[r²SCAN] Cs2NiSb2 (I4/m) (remark: the magnetic order is undecided): largest atom-resolved magnetic moment = 0.24 μ_B, magnetisation μ0M = 0.02 T, abs(P(EF)) = 60 %, E(lowest non-FM order) − E(FM) = 0.0 meV per magnetic atom
[r²SCAN] rhombohedral CuOsO3 (R-3, no. 148): formation energy per atom = -0.82 eV atom⁻¹
[PBE] rhombohedral Eu3(PO4)2 (europium(II) phosphate) (R-3m, no. 166): largest atom-resolved magnetic moment = 6.78 μ_B, magnetisation μ0M = 1.43 T, E(lowest non-FM order) − E(FM) = 1.4 meV per magnetic atom
[HSE06] tetragonal AgAlTe2 (silver aluminum telluride) (I-42d, no. 122): theoretical smallest valence-to-conduction band separation at the same k-point = 2.07 eV [experiment: band gap = 2.27 eV (300 K, room-temperature measurement quoted from Tell et al.)]
[r²SCAN] hexagonal Eu(OH)3 (europium hydroxide) (P63/m, no. 176) (remark: the magnetic order is undecided): total magnetic moment per atom = 0.86 Bohr magnetons per atom
[r²SCAN] tetragonal Li2Mn3CuP3 (P4/nmm, no. 129): theoretical electronic band gap = 0.53 eV
[PBE] BPO3F2 (Cc): mass per unit volume = 2.37 g/cc, ΔE vs. competing phases = -9 meV/atom, atomisation energy per atom = 5.49 eV atom⁻¹
[LAK] tetragonal MgZn2P2 (P42/nmc, no. 137): volume = 19.8 Å^3/atom
[HSE06] KFePdF6 (Pmma): volume = 15.2 Å^3/atom
[r²SCAN+rVV10] monoclinic Ni8PbBi (Cm, no. 8) (remark: the magnetic order is undecided): largest atom-resolved magnetic moment = 0.78 μ_B, magnetisation μ0M = 0.36 T, abs(P(EF)) = 58 %, E(lowest non-FM order) − E(FM) = 0.0 meV per magnetic atom
[r²SCAN] tetragonal KMgCl3 (potassium magnesium chloride) (P4/mbm, no. 127): mass per unit volume = 2.33 g/cc, ΔE vs. competing phases = 13 meV/atom, atomisation energy per atom = 3.50 eV atom⁻¹ [experiment: KMgCl3 (phase not stated): density = 2.2 g/cm³]
[vdW-DF-cx] trigonal TiCl (titanium monochloride) (P-3m1, no. 164): theoretical electronic band gap = 0.00 eV